First-principles data

## monoclinic Pt8Fe3 [C2/m, no. 12]
r²SCAN results
bulk modulus: 239 GPa

## tetragonal CuBa2Cl6 [I4/mmm, no. 139]
SevenNet-0 (machine-learned potential) results
bulk modulus: 33 GPa

## tetragonal AlHf2 [I4/mmm, no. 139]
r²SCAN results
bulk modulus: 119 GPa

## tetragonal Al2Fe2Y [I4/mmm, no. 139]
GGA-PBEsol results
bulk modulus: 111 GPa

## orthorhombic CuFe2Zr3 [Cmmm, no. 65]
PET-OMat-S (machine-learned potential) results
bulk modulus: 127 GPa

## NbAu2Zn [Fm-3m]
MACE-MPA-0 (machine-learned potential) results
bulk modulus: 142 GPa

## tetragonal SnPb4SeTe4 [I4/mmm, no. 139]
GGA-PBEsol results
bulk modulus: 46 GPa

## tetragonal NiAg9Ta2 [P4/mmm, no. 123]
r²SCAN results
remark: doubtful
bulk modulus: 123 GPa

## 3R-WS2 [R3m]
GFN1-xTB (tight binding) results
remark: doubtful: it relaxed to a cell whose proportions differ from the given one's by over 8%
bulk modulus: 62 GPa
measured: WS2 (P63/mmc): bulk modulus 61 GPa

## tetragonal MoV3C4 [I4/mmm, no. 139]
r²SCAN results
bulk modulus: 329 GPa

## tetragonal Ga4Ru3Mn [P4/mmm, no. 123]
GGA-PBEsol results
bulk modulus: 191 GPa

## rhombohedral PbSnAs2 [R3m, no. 160]
r²SCAN+rVV10 results
bulk modulus: 61 GPa

## Fe3Ir13 [Amm2]
GGA-PBEsol results
bulk modulus: 319 GPa

## cubic ZnIrBa2O6 [Fm-3m, no. 225]
MACE-MPA-0 (machine-learned potential) results
bulk modulus: 114 GPa

## orthorhombic Co2WTi3Ge3 [Amm2, no. 38]
SevenNet-l3i5 (machine-learned potential) results
bulk modulus: 173 GPa

## tetragonal MoZr2Mg [P4/mmm, no. 123]
GGA-PBEsol results
bulk modulus: 93 GPa

## triclinic Ga2InSc2N5 [P-1, no. 2], P-1 site ordering, fraction of unlike pairs = 56%
PET-OMAD-S (machine-learned potential) results
bulk modulus: 195 GPa

## Mg2Pt9Ru [P4/mmm]
PET-OMat-S (machine-learned potential) results
bulk modulus: 197 GPa

## orthorhombic C2N2Te3 [Pnma, no. 62]
rVV10 results
bulk modulus: 14 GPa

## tetragonal Sc2Sb4O8BrCl [I4/mmm, no. 139]
GGA-PBEsol results
bulk modulus: 89 GPa

## zincblende MnTe
GGA-PBEsol results
remark: not the ground state
bulk modulus: 32 GPa
measured: MnTe (F-43m): bulk modulus 37 GPa (film, from Brillouin-scattering elastic constants)

## triclinic AuPd3Lu [P1, no. 1], P1 site ordering, fraction of unlike pairs = 44%
PET-OMAD-S (machine-learned potential) results
bulk modulus: 144 GPa

## rhombohedral Y2TeS [R-3m, no. 166]
HSE06 results
bulk modulus: 79 GPa

## cubic In3Pu [Pm-3m, no. 221]
HSE06 results
remark: not the ground state; doubtful
bulk modulus: 47 GPa